ordered Ga0.5Al0.5N [#8] by LAK -> calculated largest eigenvalue gap in the neighborhood of the Fermi level 3.916 eV, calculated energy of the lowest unoccupied state relative to the highest occupied state 3.916 eV
GeSi3O8 [Pmmm], neutral O vacancy (site 2 of 4), 36-atom cell by HSE06@PBE -> calculated largest eigenvalue gap in the neighborhood of the Fermi level 3.949 eV, calculated energy of the lowest unoccupied state relative to the highest occupied state 3.949 eV
ordered MoS1.5Se0.5 [#6], neutral selenium-site vacancy (VSe), periodic cell with 36 atoms by HSE06@PBE -> calculated largest eigenvalue gap in the neighborhood of the Fermi level 0.915 eV, calculated energy of the lowest unoccupied state relative to the highest occupied state 0.915 eV; vs experimental value: MoS1.5Se0.5 (alloy, P63/mmc): optical gap 1.79 eV (1 layer, photoluminescence)
Bi2Sb2Se3Te3 [#8], neutral antimony on the bismuth site (SbBi) (next to 3 Se and 3 Te), periodic cell with 30 atoms by HSE06@PBE -> calculated largest eigenvalue gap in the neighborhood of the Fermi level 0.219 eV, calculated energy of the lowest unoccupied state relative to the highest occupied state 0.219 eV
BiSbSe2Te [#8] by rev-vdW-DF2 -> calculated largest eigenvalue gap in the neighborhood of the Fermi level 0.318 eV, calculated energy of the lowest unoccupied state relative to the highest occupied state 0.318 eV; vs experimental value: BiSbSe2Te (tetradymite solid solution, R-3m): band gap 0.3 eV (77 K, scanning tunneling spectroscopy)
rhombohedral KNbO3 [#160], tungsten incorporated on the niobium sublattice (WNb), dopant: W, 25% by HSE06 -> calculated largest eigenvalue gap in the neighborhood of the Fermi level 2.415 eV, calculated energy of the lowest unoccupied state relative to the highest occupied state 0.000 eV
In2GeSiO7 [#8] by TPSS -> calculated largest eigenvalue gap in the neighborhood of the Fermi level 2.697 eV, calculated energy of the lowest unoccupied state relative to the highest occupied state 2.697 eV
delafossite CuInO2 [R-3m], neutral In-on-Cu antisite, 28-atom cell by HSE03 -> calculated largest eigenvalue gap in the neighborhood of the Fermi level 0.765 eV, calculated energy of the lowest unoccupied state relative to the highest occupied state 0.765 eV
Mg2H2O3 [#164], neutral oxygen self-interstitial (O_i), periodic cell with 28 atoms by HSE06+D3(BJ) -> calculated largest eigenvalue gap in the neighborhood of the Fermi level 6.260 eV, calculated energy of the lowest unoccupied state relative to the highest occupied state 6.260 eV
GaAl2N3 [#36], sulfur incorporated on the nitrogen sublattice (SN) (next to 2 Al and 2 Ga), sublattice concentration 1/18 by PBEsol -> calculated largest eigenvalue gap in the neighborhood of the Fermi level 3.057 eV, calculated energy of the lowest unoccupied state relative to the highest occupied state 0.000 eV; vs experimental value: GaAl2N3 (alloy, P63mc): band gap 4.87 eV (film, optical transmittance and reflectance)
ZrSSe [#74], chlorine incorporated on the selenium sublattice (ClSe), sublattice concentration 1/8 by r2SCAN -> calculated largest eigenvalue gap in the neighborhood of the Fermi level 0.614 eV, calculated energy of the lowest unoccupied state relative to the highest occupied state 0.000 eV; vs experimental value: ZrSSe (P-3m1): band gap 1.46 eV (single crystal, n-type, approximate)
SnGe3Si2N8 [Pm], neutral Ge vacancy (site 2 of 3), 28-atom cell by HSEsol -> calculated largest eigenvalue gap in the neighborhood of the Fermi level 1.046 eV, calculated energy of the lowest unoccupied state relative to the highest occupied state 0.000 eV, total magnetic moment per cell 4 μ_B, maximum local spin moment 0.665 μ_B
ordered CdS0.5Se0.5 [#115], neutral selenium-site vacancy (VSe), periodic cell with 32 atoms by PBE0@PBE -> calculated largest eigenvalue gap in the neighborhood of the Fermi level 2.621 eV, calculated energy of the lowest unoccupied state relative to the highest occupied state 2.621 eV
ferroelectric NaNO2, neutral nitrogen-site vacancy (VN), periodic cell with 32 atoms by HSE06@PBE -> calculated largest eigenvalue gap in the neighborhood of the Fermi level 2.812 eV, calculated energy of the lowest unoccupied state relative to the highest occupied state 2.812 eV, total magnetic moment per cell 1 μ_B, maximum local spin moment 0.313 μ_B; vs experimental value: undoped NaNO2 (Imm2): optical gap 3.14 eV (293.15 K, optical absorption edge)
alpha-Ga4GeO8, lead incorporated on the gallium sublattice (PbGa) (6-fold site), dopant: Pb, 12.5% by r2SCAN -> calculated largest eigenvalue gap in the neighborhood of the Fermi level 1.633 eV, calculated energy of the lowest unoccupied state relative to the highest occupied state 0.000 eV
AlPO4 [#82], neutral phosphorus-site vacancy (VP), -1% biaxial strain in the (001) plane, 48-atom supercell by HSE06@PBE (remark: doubtful) -> calculated largest eigenvalue gap in the neighborhood of the Fermi level 3.028 eV; vs experimental value: undoped AlPO4 (phase not stated): optical gap 8.1 eV